Computed values

formula & space group & system & theory & remark & phonon-limited resistivity at 300 K [μΩ cm] & measured \\
\hline
rock-salt YS & Fm-3m & -0.8% biaxial strain in the (001) plane & DFT (PBEsol) & - & 18.1 & - \\
K & Im-3m & -0.8% biaxial strain in the (110) plane & r2SCAN meta-GGA & - & 3.2 & unstrained K (Im-3m): resistivity 7.19 μΩ cm (electrical conductivity) \\
hexagonal nickel antimonide & - & +1.5% uniaxial strain along [0001] & DFT (PBEsol) & - & 8.5 & - \\
hexagonal tungsten carbide & P-6m2 & +2.4% uniaxial strain along [0001], other dimensions held & DFT (PBEsol) & - & 12.1 & unstrained WC (WC type, P-6m2): resistivity 19.2 μΩ cm \\
Ta2VN3 & P-6 & - & DFT (PBEsol) & - & 17.9 & - \\
tetragonal TaMo₃ & P4/mmm & - & r2SCAN meta-GGA & - & 4.6 & - \\
tetragonal ordered Zr₀.₂₅Ti₀.₇₅N & P4/mmm & - & DFT (PBEsol) & - & 20.9 & - \\
NbTi2C3 & P-3m1 & - & DFT (PBEsol) & - & 18.1 & - \\
1T-palladium ditelluride & - & +0.8% biaxial strain in the (0001) plane & DFT (PBEsol) & - & 18.2 & unstrained PdTe2 (P-3m1): resistivity 23 μΩ cm (single crystal, 295 K, electrical transport) \\
tetragonal CuAl₃ & I4/mmm & - & r2SCAN meta-GGA & - & 4.4 & - \\
fcc gold & - & - & DFT (PBEsol) & - & 2.4 & resistivity 2.19 μΩ cm (fcc, 273 K) \\
AlB2-type yttrium diboride & P6/mmm & -2.4% biaxial strain in the (0001) plane & DFT (PBEsol) & - & 12.2 & unstrained YB2 (P6/mmm): resistivity 39 μΩ cm (300 K) \\
rock-salt titanium mononitride & Fm-3m & -3.6% uniaxial strain along [110] & DFT (PBEsol) & - & 13.2 & unstrained TiN (Fm-3m): resistivity 21.7 μΩ cm (bulk) \\
TiSb2 & I4/mcm & +1.5% biaxial strain in the (001) plane & DFT (PBEsol) & doubtful & 51.3 & - \\
Cu3Au-type PdCu₃ & - & - & DFT (PBEsol) & - & 2.7 & - \\
tetragonal molybdenum dihydride & I4/mmm & on the lattice of TiH2 & DFT (PBEsol) & - & 22.8 & - \\
cubic MoV₂ & Fd-3m & on the lattice of TaV2 & r2SCAN meta-GGA & - & 21.6 & - \\
hexagonal hafnium diboride & - & -0.8% uniaxial strain along [0001] & DFT (PBEsol) & - & 4.6 & unstrained HfB2 (P6/mmm): resistivity 8.8 μΩ cm (293 K) \\
tetragonal WIr₂Cu & P4/mmm & - & DFT (PBEsol) & - & 12.6 & - \\
orthorhombic KSn & Cmcm & - & DFT (PBEsol) & - & 50.4 & - \\
VGeSi & I4mm & - & DFT (PBEsol) & - & 12.0 & - \\
hcp scandium & - & - & r2SCAN meta-GGA & - & 57.4 & resistivity 56.2 μΩ cm (electrical conductivity) \\
AlB2-type ScB2 & P6/mmm & +1.5% shear strain between [11-20] and [1-100] & DFT (PBEsol) & - & 7.8 & unstrained ScB2 (P6/mmm): resistivity 55 μΩ cm \\
CsCl-type ScCu & - & - & DFT (PBEsol) & - & 21.2 & - \\